Simulation summary

Formula	Symmetry	Case	Functional	Remark	Result	measured
B6P (boron subphosphide)	R-3m	-	revPBE+D3	-	ΔH_f -0.30 eV per atom	formation enthalpy = -129.7 kJ/mol (298 K, from white phosphorus; uncertainty up to 25 kcal/mol; assumed Debye temperature used, vapour equilibrium)
rhombohedral bismuth iron oxide	-	-	r2SCAN+D3	-	C33 160 GPa; C44 38.1 GPa; C66 52.0 GPa	C44 = 40 GPa (by acoustic pump-probe spectroscopy, on a single crystal)
mullite-type BiMn2O5	-	-	LDA	in its own antiferromagnetic order	net magnetization 0.00 Bohr magnetons per atom	-
CdCl2-type nickelous chloride	-	-	vdW-DF-cx	-	theoretical bandgap 1.04 eV	band gap = 4.7 eV (single crystal, 100 K, photoconductivity)
ZnWO4	P2/c	on the r2SCAN structure	G₀W₀@r2SCAN	-	theoretical direct band gap 4.58 eV	-
orthorhombic gadolinium scandium oxide	-	-	PBE0	of the electrons alone, at long wavelengths	real part of the refractive index 2.05; Δn 0.0499	GdScO3 (Pnma): refractive index = 2.17 (film, ellipsometry at 400 nm)
AgI (silver monoiodide)	F-43m	-	GGA-PBE	-	static dielectric constant κ 7.5	static permittivity = 7 (zinc blende)
Re2P	Pnma	-	vdW-DF-cx	-	bulk modulus K 319 GPa	bulk modulus = 304 GPa (powder)
Rb2AgVS4	Fddd	on the r2SCAN+rVV10 structure	LC-ωPBE	-	theoretical bandgap 7.08 eV	-
LiGaO2	Pna21	-	r2SCANh	-	lattice parameter a 5.383 Å; cell length b 6.334 Å; lattice parameter c 4.992 Å	a = 5.406, c = 5.013 Å (on the paper's own axes)
CoSn-type RhPb	-	-	HSE	-	lattice parameter a 5.673 Å; lattice parameter c 4.436 Å	a = 5.678, c = 4.428 Å (diffraction)
CsCl-type TmCd	Pm-3m	-	RPBE	-	isotropic shear modulus 26.8 GPa; orientation-averaged Young's modulus 69.1 GPa; ν (polycrystalline) 0.289; C11 72.5 GPa; C12 45.7 GPa; C13 45.7 GPa	-
Na2Ti6O13 (disodium hexatitanate)	C2/m	-	HSEsol	-	theoretical direct band gap 4.74 eV	band gap = 3.5 eV (powder)
B2 RuGa	Pm-3m	-	r²SCAN	-	volume 13.5 Å³/atom	volume = 13.64 Å³/atom (diffraction)
NaAlGe	P4/nmm	-	RPBE	-	volume 22.5 Å³/atom	volume = 21.46 Å³/atom (diffraction)
hcp elemental cadmium	-	-	rVV10, Reuss's bound, as under hydrostatic pressure	-	bulk modulus K 37 GPa	bulk modulus = 46.7 GPa (298 K, isothermal)
rutile TiO2	P42/mnm	-	vdW-DF2	-	C33 443 GPa; C44 112 GPa; C66 201 GPa	C33 = 480 GPa (rutile, 298 K), C44 = 124.43 GPa (rutile, single crystal, 298 K), C66 = 194 GPa (rutile, single crystal, 293 K)
ScF3	Pm-3m	-	optB86b-vdW	-	lattice parameter a 4.040 Å	a = 4.011 Å (ReO3 type, 298 K)
CsCuZrS3	Cmcm	-	HSE	-	volume 24.2 Å³/atom	-
Cu2SnS3	Cc	on the r2SCAN structure	HSE	-	theoretical bandgap 0.58 eV	-
ScNi	Pm-3m	-	GGA-PBEsol	-	ΔH_f -0.50 eV per atom	formation enthalpy = -89.4 kJ/mol, or -0.4633 eV/atom (powder, direct synthesis calorimetry)
Cu3Mg(OH)6Cl2	P-3m1	-	vdW-DF3-opt2	-	net magnetization 0.17 Bohr magnetons per atom	-
SrMgF4 (strontium magnesium tetrafluoride)	P21	on the r2SCAN structure	G₀W₀@HSE06	-	theoretical bandgap 12.12 eV	-
NaLiHSiB3O8	P21/c	-	r²SCAN	-	C33 135 GPa; C44 34.4 GPa; C66 30.6 GPa	-
perovskite barium metastannate	-	-	r2SCAN+rVV10	-	theoretical direct band gap 2.15 eV	smallest direct gap = 3.5 eV (single crystal, onset of direct absorption, approximate, ellipsometry)
scheelite-type calcium wolframate	-	-	PBE+U	-	volume 13.5 Å³/atom	volume = 13.04 Å³/atom (298 K, diffraction)
rock-salt EuS	Fm-3m	-	revPBE+D3	the same as without the splitting, since it is a metal in revPBE+D3	NAC-corrected ω_max at Γ 220 cm-1	zone-centre LO phonon = 278 cm⁻¹ (cubic, 2 K, IR measurement)
alpha-quartz-type gallium(III) arsenate	P3121	-	LDA	-	lattice parameter a 4.896 Å; lattice parameter c 11.299 Å	a = 4.986, c = 11.375 Å (173 K, diffraction)
Nb2AlC MAX phase	-	-	revPBE+D3	without LO-TO splitting	maximum zone-center phonon frequency (no LO-TO splitting) 662 cm-1	-
IrSi3	P63mc	-	revPBE	-	volume 16.1 Å³/atom	volume = 13.57 Å³/atom (diffraction)
brown phase BaNd2CuO5	-	-	HSEsol	-	volume 14.1 Å³/atom	volume = 14.52 Å³/atom (diffraction)
c-boron nitride	-	-	GGA-PBE	-	electronic dielectric constant 4.61	electronic permittivity = 4.5